DFT results

Compound & Symmetry & Functional & Result & experiment \\
\hline
FeAu & P4/mmm & r2SCAN+SOC & density of states N(E) averaged over approximately EF ± 0.2 eV 0.576 states/eV per atom; maximum local spin moment 3.160 Bohr magnetons; largest orbital moment magnitude on any atom 0.049 Bohr magnetons & FeAu (P4/mmm): ordered moment 2.5 μB (film, for Fe) \\
Re3Pt12Co & P4/mmm & r2SCAN & density of states N(E) averaged over approximately EF ± 0.4 eV 0.952 states/eV per atom; spin polarization P close to the Fermi level -1.47 %; maximum local spin moment 2.103 Bohr magnetons & - \\